When triclinic Fe₄Ni₂Y₉ (space group P1̄) is calculated with r2SCAN meta-GGA, the G is 22 GPa and the Young's modulus of elasticity is 58 GPa.
When trigonal Bi₃InZn₃ (space group P3) is calculated with r2SCAN+rVV10, the formation enthalpy is 0.01 eV/atom.
We ran r2SCAN+U on Mn7Ti4O18 (space group P3) and found that its mean atomic volume is 10.9 Å3/atom.
We ran r2SCAN+rVV10 on Ir2MoO7 (space group P21/c) and found that its formation enthalpy is -1.39 eV/atom.
When CdTe2 (space group Pa-3) is calculated with derived from G₀W₀@HSE06, the band gap increase from HSE06 to G0W0 is 0.17 eV.
We ran r2SCAN meta-GGA on orthorhombic Al₂RhSi (space group Pnma) (no spin) and found that its volumetric mass density is 5.03 g/cm3, its atomization energy per atom is 4.87 eV/atom and its total DOS at the Fermi energy is 0.224 per eV per atom.
When Ir2MnSn (space group I4/mmm) is calculated with the RPA on formation and cohesion (on r2SCAN's orbitals) (remark: from α-Mn and white Sn), the ΔE_f^RPA is -0.38 eV/atom.
We ran r2SCAN+rVV10 on trigonal GeIn₂PdTe₅ (space group P31m) and found that its formation enthalpy is -0.29 eV/atom.
We ran r2SCAN+rVV10 on CuCoSe2 (space group I-42d) and found that its formation enthalpy is -0.22 eV/atom.
When rhombohedral SbSnTe (space group R3̄m) is calculated with r2SCAN+rVV10, the formation enthalpy is -0.12 eV/atom.
We ran r2SCAN meta-GGA on CrB2 (space group P63/mmc) and found that its G is 251.2 GPa and its Young's modulus of elasticity is 583 GPa. Experiment gives CrB2 (P6/mmm) a shear modulus of 175 GPa (single crystal, 300 K, rectangular parallelepiped resonance) and a Young's modulus of 540 GPa.
We ran r2SCAN+U on monoclinic O₃V₂ (space group P2₁/c) and found that its mean atomic volume is 9.8 Å3/atom. In experiments on O3V2 (R-3c), the volume is 9.91 Å³/atom (diffraction).
We ran r2SCAN meta-GGA on orthorhombic F₉GeNOTi (space group P2₁2₁2₁) and found that its magnetic moment per atom is 0.00 μB/atom.
We ran r2SCAN meta-GGA on orthorhombic FeGeNb (013) (space group Pnma) and found that its E_surf is 2.05 J/m2.
We ran r2SCAN+U+rVV10 on orthorhombic BiNi₂O₆Ti (space group Pnma) and found that its mean atomic volume is 11.0 Å3/atom.
When Ruddlesden-Popper Fe₂O₆Sr₃ is calculated with HSE06 hybrid DFT, the calculated lowest direct bandgap is 3.60 eV, the volumetric mass density is 5.16 g/cm3 and the energy relative to competing phases is -14 meV/atom.
When TiTa2O6 (space group C2/m) is calculated with r2SCAN+U, the volumetric mass density is 8.10 g/cm3 and the energy relative to competing phases is 35 meV/atom.
When InAl3S6 (space group P31) is calculated with r2SCAN meta-GGA, the mean atomic volume is 22.8 Å3/atom.
When MnCuPo2 (space group P4/nmm) is calculated with r2SCAN meta-GGA, the G is 8 GPa and the Young's modulus of elasticity is 21 GPa.
We ran r2SCAN meta-GGA on trigonal CrPdTe₂ (space group P3̄m1) and found that its formation enthalpy is -0.34 eV/atom.
We ran r2SCAN+U+rVV10 on monoclinic F₇LaV (space group P2₁/c) and found that its calculated lowest direct bandgap is 1.52 eV.
We ran r2SCAN+U on rhombohedral In₃O₆W (space group R3) (remark: the magnetic order is undecided) and found that its magnetic moment per atom is 0.00 μB/atom.
When K2Ti5Se8 (space group Pm) is calculated with r2SCAN meta-GGA, the formation enthalpy is -1.35 eV/atom.
When orthorhombic GaN₂Ti₄ (space group Cmcm) is calculated with r2SCAN meta-GGA, the volumetric mass density is 5.56 g/cm3, the energy relative to competing phases is 31 meV/atom, the atomization energy per atom is 5.83 eV/atom and the total DOS at the Fermi energy is 0.43 per eV per atom.